First-principles data

PBEsol+DMFT run on NiCoLaAs₂ in Cmme, Si-on-As substitution (4-fold site), 1 in every 12 substituted finished: largest lasting moment of a d shell in the paramagnet = 0.143 μB, largest instantaneous moment of a d shell = 1.379 μB
PBEsol run on W₂Cr₃VMn₂O₁₆ in Imm2 (remark: not the ground state) finished: net magnetic moment = 0.65 μB per atom
HSE06 run on InCdAsS in R3m, (112̄0) surface, 8.5 Å thin film finished: electron affinity = 3.86 eV
LDA run on CrAs2 in Cmc21, (010) surface, 22.7 Å film finished: work function = 4.99 eV
rev-vdW-DF2 run on VTiZr₂S₈ in P3̄m1 finished: calculated gap between filled and empty levels = 0.000 eV
SOGGA run on PtYSi in Pnma, neutral Pt vacancy defect, simulation box of 24 atoms finished: density of states within about 0.4 eV of the Fermi level = 0.447 states/eV per atom
MEAM (force field) run on Fe8Pt in I4/mmm finished: shear modulus (Hill average) = 70.76 GPa, Young's modulus (Hill average) = 187.7 GPa, elastic constant C11 = 275.0 GPa, elastic constant C12 = 113.4 GPa, elastic constant C13 = 166.7 GPa, elastic constant C33 = 186.9 GPa
MEAM (force field) run on Pt₃Co₇ in C2/m finished: lowest optical phonon at the zone centre (negative if imaginary) = 93.51 cm⁻¹
r2SCAN run on In₄Pd₂Rh in I4/mmm finished: lattice constant a = 6.374 Å, lattice constant c = 6.576 Å
MS2 run on Ge₇Si₅ in Pm, neutral Ge-on-Si antisite defect (site 1 of 5), 24-atom supercell, Ge-rich conditions (remark: doubtful: it includes the strain energy of another functional's geometry) finished: formation energy = 0.01 eV
PBEsol run on PdBa₆N in C2/m, Pb-on-Pd substitution, Pb doping level: 25% finished: density of states within about 0.4 eV of the Fermi level = 1.072 states/eV per atom
B3LYP run on chalcopyrite-type CuPN₂, W-on-Cu substitution, 1 in every 8 substituted (remark: doubtful) finished: calculated widest gap near the Fermi level = 1.100 eV, net spin moment of the cell = 1 μB, largest spin moment on one atom = 0.732 μB
r²SCAN50 run on TiTlCs₂Cl₆ in R3̄ (remark: doubtful) finished: calculated widest gap near the Fermi level = 6.771 eV
HSE06 run on stishovite (SiO2) in P42/mnm, Au substituting for Si, 1 in 16 finished: calculated widest gap near the Fermi level = 3.350 eV, calculated gap between filled and empty levels = 2.286 eV, net spin moment of the cell = 1 μB, largest spin moment on one atom = 0.474 μB [measured: undoped SiO2 (P42/mnm): optical gap = 8.75 eV (single crystal, 290 K, optical absorption threshold)]
PBEsol run on PtPdSb₂ in P3̄m1, neutral interstitial H, relative to the pure elements, supercell of 36 atoms finished: formation energy = 0.92 eV
PBEsol run on Ga₄AgAu₃Y₂ in P4̄m2, neutral Au-on-Ga antisite defect (site 3 of 3), simulation box of 30 atoms finished: density of states within about 0.4 eV of the Fermi level = 0.469 states/eV per atom